DFT results

Ta₂VWN₄ (P3m1, trigonal), biaxial ε_∥ = -2.4%, (0001) plane
functional: PBEsol
average DOS within approximately ±0.2 eV of the Fermi level: 0.233 states/eV per atom
strain energy E_s: 29.66 meV per atom
average in-plane stress (tensile positive): -20.56 GPa

YAuPb (P6₃/mmc, hexagonal)
functional: LDA
average DOS within approximately ±0.2 eV of the Fermi level: 0.604 states/eV per atom

Y₄SnTe₄ (C2/m, monoclinic), ε_biax = +1.5% in the (100) plane, all other strains zero
functional: r²SCAN
average DOS within approximately ±0.2 eV of the Fermi level: 0.046 states/eV per atom
strain energy E_s: 3.931 meV per atom
average in-plane stress (tensile positive): 1.285 GPa

TiMoCo6 (P-6m2), -3% biaxial strain in the (0001) plane, other dimensions held
functional: r²SCAN
average DOS within approximately ±0.2 eV of the Fermi level: 0.728 states/eV per atom
strain energy E_s: 44.71 meV per atom
average in-plane stress (tensile positive): -22.69 GPa

TiBrI2 (Ama2), +3% uniaxial strain along [010], other dimensions held
functional: vdW-DF-cx
remark: doubtful: the k-mesh, or the interpolation on it, may be too coarse
average DOS within approximately ±0.2 eV of the Fermi level: 1.198 states/eV per atom
spin polarisation near the Fermi level: 83.65 %
largest on-site spin moment: 0.455 Bohr magnetons

Ba₃C (Cmme, orthorhombic)
functional: HISS
average DOS within approximately ±0.2 eV of the Fermi level: 1.034 states/eV per atom

Ba₅Sn (P4/mmm, tetragonal)
functional: optPBE-vdW
average DOS within approximately ±0.2 eV of the Fermi level: 1.507 states/eV per atom

CaLa2Se3 (P-3m1)
functional: vdW-DF3-opt2
average DOS within approximately ±0.2 eV of the Fermi level: 0.414 states/eV per atom

HfFeAs (P6̄2m, hexagonal), lattice fixed to that of NbFeAs
functional: MS1
remark: doubtful: it relaxed to a cell whose proportions differ from the given one's by over 8%
average DOS within approximately ±0.2 eV of the Fermi level: 0.800 states/eV per atom

PtNi₄ (Immm, orthorhombic)
functional: PBEsol
average DOS within approximately ±0.2 eV of the Fermi level: 1.576 states/eV per atom
spin polarisation near the Fermi level: -73.34 %
largest on-site spin moment: 0.662 Bohr magnetons

ordered Mo₀.₅W₀.₅Se₃ (P4mm, tetragonal)
functional: PBEsol
remark: doubtful
average DOS within approximately ±0.2 eV of the Fermi level: 0.333 states/eV per atom

NiCu₅ (Cmmm, orthorhombic)
functional: vdW-DF2
average DOS within approximately ±0.2 eV of the Fermi level: 0.387 states/eV per atom

Au (Fm-3m), -2.4% uniaxial strain along [110]
functional: WC
average DOS within approximately ±0.2 eV of the Fermi level: 0.288 states/eV per atom
mean Fermi speed: 13.37 10⁵ m/s

Ru₅RhPt₂ (P3m1, trigonal), uniaxially strained by +0.75% along [112̄0]
functional: r²SCAN
average DOS within approximately ±0.2 eV of the Fermi level: 1.002 states/eV per atom
strain energy E_s: 0.929 meV per atom
stress along the uniaxial loading direction (positive for tension): 2.993 GPa

PdS₂ (Pnnm, orthorhombic), biaxial ε_∥ = +1.2%, (100) plane
functional: LDA
average DOS within approximately ±0.2 eV of the Fermi level: 0.543 states/eV per atom

ZrSi2 (P6222)
functional: HSE06
average DOS within approximately ±0.2 eV of the Fermi level: 0.313 states/eV per atom

IrAg₆ (I4/mmm, tetragonal)
functional: PBEsol
average DOS within approximately ±0.2 eV of the Fermi level: 0.594 states/eV per atom

NiAlGe (F4̄3m, cubic)
functional: WC
average DOS within approximately ±0.2 eV of the Fermi level: 0.348 states/eV per atom
mean Fermi speed: 8.789 10⁵ m/s
Voigt–Reuss–Hill shear modulus: 58.63 GPa
Hill Young's modulus E_H: 153.2 GPa
C11: 195.8 GPa
C12: 100.2 GPa

HfSe (P63/mmc)
functional: r²SCAN
average DOS within approximately ±0.2 eV of the Fermi level: 0.266 states/eV per atom
mean Fermi speed: 5.328 10⁵ m/s

WAu₅ (P6̄2m, hexagonal), biaxial ε_∥ = -1.2%, (0001) plane
functional: r²SCAN
average DOS within approximately ±0.2 eV of the Fermi level: 0.598 states/eV per atom
strain energy E_s: 4.960 meV per atom
average in-plane stress (tensile positive): -3.839 GPa

MnFe₂ (Cmcm, orthorhombic)
functional: r²SCAN
average DOS within approximately ±0.2 eV of the Fermi level: 1.140 states/eV per atom
Voigt–Reuss–Hill shear modulus: 189.2 GPa
Hill Young's modulus E_H: 474.6 GPa
VRH Poisson's ratio: 0.254
polycrystalline longitudinal sound velocity: 7.897 km/s
transverse acoustic velocity v_T in polycrystalline form: 4.534 km/s

Ta3V4 (I4/mmm)
functional: mBEEF
average DOS within approximately ±0.2 eV of the Fermi level: 1.644 states/eV per atom

VFe₂Pt₂ (C2/m, monoclinic), uniaxially strained by -2% along [010]
functional: r²SCAN
remark: doubtful
average DOS within approximately ±0.2 eV of the Fermi level: 0.685 states/eV per atom
spin polarisation near the Fermi level: -22.62 %
largest on-site spin moment: 2.996 Bohr magnetons

hcp Ni (P6₃/mmc, hexagonal)
functional: WC
average DOS within approximately ±0.2 eV of the Fermi level: 1.988 states/eV per atom
spin polarisation near the Fermi level: -82.79 %
largest on-site spin moment: 0.632 Bohr magnetons
experiment: Ni (Fm-3m): ordered moment 0.6 μB (for Ni, reduced to saturation at 0 K)